Computed values

rhombohedral ScIn<sub>2</sub>AlO<sub>6</sub> (space group R3) (pressure: 10 GPa) was studied in DFT (PBEsol), where its theoretical energy band gap equals 3.18 eV. Within GW (G₀W₀@PBE), Mg2C (space group Fm-3m) is found to have a theoretical energy band gap of 1.25 eV. Within r2SCAN meta-GGA, cubic Ba<sub>2</sub>LaNbO<sub>6</sub> (space group Fm-3m) (same cell size and shape as Ba<sub>2</sub>LuNbO<sub>6</sub>) is found to have a theoretical energy band gap of 3.53 eV. Within DFT (PBEsol), zincblende cadmium sulphide is found to have a theoretical energy band gap of 0.97 eV. Measurements on it find a band gap of 2.4 eV (sphalerite). Within DFT (PBEsol), In2Si2O7 (space group C2/m) is found to have a theoretical energy band gap of 2.85 eV. 8H-silicon carbide (space group P6<sub>3</sub>mc) (relaxed from P63mc polymorph 1) was studied in GFN1-xTB (tight binding), where its theoretical energy band gap equals 2.16 eV. Measurements on SiC (P63mc) find a band gap of 2.86 eV (8H, indirect, exciton gap). Sc₂InGaAl₂N₆ (space group C2, no. 5) was studied in vdW-DF, where its theoretical energy band gap equals 1.86 eV. Within DFT (PBE), rhombohedral CrNiC<sub>2</sub>O<sub>6</sub> (space group R-3) is found to have a theoretical energy band gap of 0.00 eV. Within HSE06@PBE, AlInGa6As8 (space group I-42m) (-0.5% uniaxial strain along [100]) is found to have a theoretical energy band gap of 1.46 eV. Sr2ZrTiO6 (space group P4mm) was studied in PBE0, where its theoretical energy band gap equals 4.19 eV. InScO3 (space group R32) was studied in DFT (PBE), where its theoretical energy band gap equals 2.96 eV. hexagonal BaSrV<sub>2</sub>S<sub>6</sub> (space group P-6m2) was studied in HSE06 hybrid DFT, where its theoretical energy band gap equals 0.00 eV. InGaAl₂N₄ (space group P3m1, trigonal) was studied in PBE0@PBE, where its theoretical energy band gap equals 2.73 eV. monoclinic Pt<sub>5</sub>RuGe<sub>2</sub>Si (space group Pm) ((100) in-plane biaxial strain of +2%) was studied in DFT (PBE), where its theoretical energy band gap equals 0.00 eV. Within DFT (PBEsol), PbHgSSe (space group Pmm2) (at 4.5 GPa) is found to have a theoretical energy band gap of 0.00 eV. cubic Sr<sub>2</sub>TiSnO<sub>6</sub> (space group Fm-3m) was studied in HSE06 hybrid DFT, where its theoretical energy band gap equals 4.72 eV. CsCl-type thallium(I) iodide (space group Pm-3m) was studied in GW (G₀W₀@PBE), where its theoretical energy band gap equals 2.26 eV. Experimentally, TlI (Cmcm) has a band gap of 2.8 eV. monoclinic In<sub>2</sub>SeS (space group C2/m) was studied in HSE06 hybrid DFT, where its theoretical energy band gap equals 1.46 eV. aluminum nitride (AlN) (+1% (0001) biaxial strain, out-of-plane dimension fixed) was studied in GW (G₀W₀@PBE), where its theoretical energy band gap equals 5.39 eV. Experimentally, unstrained AlN (hexagonal, P63mc) has a band gap of 6.3 eV. monoclinic VCuCl<sub>2</sub>F (space group C2/m) (pressure: 6 GPa) was studied in revTPSS, where its theoretical energy band gap equals 0.73 eV. Within optB88-vdW+U, orthorhombic Mn<sub>4</sub>Se<sub>3</sub>Te (space group Pmm2) (-3.6% uniaxial strain parallel to [100]) is found to have a theoretical energy band gap of 0.81 eV. cubic InPb<sub>2</sub>BiO<sub>6</sub> (space group Fm-3m) was studied in mBJ, where its theoretical energy band gap equals 0.87 eV. Within DFT (PBEsol), Nb3Ta3PtAl (space group R3) (+2.25% biaxial strain in the (0001) plane, other dimensions held) is found to have a theoretical energy band gap of 0.00 eV. trigonal PtNiAl<sub>3</sub> (space group P3m1) (pressure: 12 GPa) was studied in DFT-LDA, where its theoretical energy band gap equals 0.00 eV. In5PAs4 (space group I-4) (-2% uniaxial strain along [100]) was studied in SCAN, where its theoretical energy band gap equals 0.23 eV. Within r2SCAN+D4, demicheleite-(Cl) (BiSCl) (space group Pnma) (+3% uniaxial strain along [010]) is found to have a theoretical energy band gap of 1.97 eV. When unstrained BiSCl (Pnma) is measured, the band gap is 1.89 eV (experimental value quoted from Springer Materials). cubic barium zirconate (relaxed from R3m) was studied in GW (G₀W₀@PBE), where its theoretical energy band gap equals 4.51 eV. Experimentally, BaZrO3 (Pm-3m) has a band gap of 5.1 eV (powder, UV-vis diffuse reflectance). Within SCAN, cubic SnZrO<sub>3</sub> (space group Pm-3m) is found to have a theoretical energy band gap of 2.08 eV. Within HSE06@PBE, H4NF (space group P63mc) (+0.5% biaxial strain in the (0001) plane) is found to have a theoretical energy band gap of 8.13 eV. Within HSE06 hybrid DFT, cubic KLaTi<sub>2</sub>O<sub>6</sub> (space group Fm-3m) is found to have a theoretical energy band gap of 3.23 eV. rhombohedral zinc metastannate (ZnSnO<sub>3</sub>) (space group R3m) ((0001) in-plane biaxial strain of -1.2%) was studied in r2SCAN+rVV10, where its theoretical energy band gap equals 0.21 eV. In the lab, ZnSnO3 (phase not stated) shows a band gap of 3.5 eV (1e+20 carriers per cm³). Within r2SCAN meta-GGA, Li2PdH4 (space group I4/mmm) (-3% biaxial strain in the (001) plane) is found to have a theoretical energy band gap of 1.68 eV.